{"formula": "Ge2As2Te5", "sg": "P-3m1, No. 164", "xc": "r2SCAN+D4", "ρ [g/cm3]": 6.28, "E_hull (compound itself excluded from the hull) [meV atom⁻¹]": 39, "experiment": "density = 6.3 g/cm³ (trigonal, X-ray density)"}
{"formula": "Ta3MoNi2N", "sg": "Fd-3m, No. 227", "case": "(111) facet, no spin", "xc": "r2SCAN", "surface energy per unit area [J/m2]": 2.8}
{"formula": "Sc9ThN10", "sg": "Cmmm, No. 65", "xc": "r2SCAN", "magnetic moment [μB per atom]": 0.0}
{"formula": "SrCo2F6", "sg": "P-31m", "xc": "HSE06", "remark": "the magnetic order is undecided", "maximum local magnetic moment [Bohr magnetons]": 2.66, "saturation magnetisation μ_0M_s [T]": 0.54, "min(E_non-FM) − EFM [meV per magnetic atom]": 0.0}
{"formula": "Ba6BiAl(BO3)6", "sg": "R-3", "xc": "G0W0 from r2SCAN", "theoretical fundamental band gap from G₀W₀ [eV]": 6.37}
{"formula": "LiGdHg10Se4S8", "sg": "P1, No. 1", "case": "(011) facet", "xc": "r2SCAN+rVV10", "surface energy per unit area [J/m2]": 0.4}
{"formula": "BaCu3", "sg": "R-3m, No. 166", "xc": "r2SCAN", "ΔHf [eV/atom]": 0.0}
{"formula": "Ba3ScPt2Zn2O3", "sg": "P4/nmm, No. 129", "xc": "r2SCAN", "surface energy of the most stable facet and termination [J/m2]": 0.18, "work function of the most stable termination of the lowest-energy surface [eV]": 2.23}
{"formula": "Sc2NF", "sg": "P63/mmc, No. 194", "xc": "r2SCAN", "ΔHf [eV/atom]": -2.3}
{"formula": "Si24O48(O2)", "sg": "P4/mmm", "xc": "r2SCAN", "ΔHf [eV/atom]": -2.9}
{"formula": "LaTh", "sg": "P4/mmm, No. 123", "xc": "r2SCAN", "magnetic moment [μB per atom]": 0.0}
{"formula": "In6Ga6O15(AsO4)2", "sg": "P321, No. 150", "xc": "r2SCAN+rVV10", "ρ [g/cm3]": 6.27, "E_hull (compound itself excluded from the hull) [meV atom⁻¹]": 128, "cohesive energy Ec [eV/atom]": 4.66}
{"formula": "LuTe3", "sg": "P-1, No. 2", "case": "(001) facet", "xc": "r2SCAN+rVV10", "surface energy per unit area [J/m2]": 0.1}
{"formula": "K3V5O14", "sg": "P31m, No. 157", "xc": "r2SCAN", "bulk elastic modulus [GPa]": 44}
{"formula": "ScFeGe2", "sg": "Pbam, No. 55", "case": "(110) facet", "xc": "r2SCAN", "workfunction [eV]": 3.9}
{"formula": "Hf2ZrTaO3NS4", "sg": "P1, No. 1", "xc": "r2SCAN", "volume per atom [Å³/atom]": 15}
{"formula": "NaZnInSeS2", "sg": "R3m, No. 160", "xc": "r2SCAN", "volume per atom [Å³/atom]": 21}
{"formula": "MgSc8In22TcS48", "sg": "R3, No. 146", "xc": "r2SCAN", "modulus of rigidity [GPa]": 29, "elastic modulus (E) [GPa]": 79}
{"formula": "Lu3Nb6C8", "sg": "P-31m, No. 162", "xc": "r2SCAN", "modulus of rigidity [GPa]": 149, "elastic modulus (E) [GPa]": 363}
{"formula": "Ag3PbZn2O6", "sg": "C2/m", "case": "(13-1) surface", "xc": "r2SCAN", "surface energy per unit area [J/m2]": 0.6}
{"formula": "pyrochlore Cd2Ta2O7", "xc": "r2SCAN", "volume per atom [Å³/atom]": 13, "experiment": "volume = 12.71 Å³/atom (diffraction)"}
{"formula": "Ni8H7", "sg": "Fm-3m, No. 225", "case": "(100) facet", "xc": "r2SCAN", "remark": "on the Ni4H3 side of (100), with the saddle 0.38 eV below the gas", "activation barrier Ea for dissociative adsorption of H2(g) calculated with the r2SCAN functional [eV]": 0}
{"formula": "Ti11SiO24", "sg": "C2, No. 5", "xc": "r2SCAN+U", "ρ [g/cm3]": 3.86, "E_hull (compound itself excluded from the hull) [meV atom⁻¹]": 30}
{"formula": "ordered LaGa0.5Al1.5", "sg": "Fmmm, No. 69", "case": "(111) facet", "xc": "RPBE", "adsorption energy of intact N2 (RPBE) [eV]": -0.42}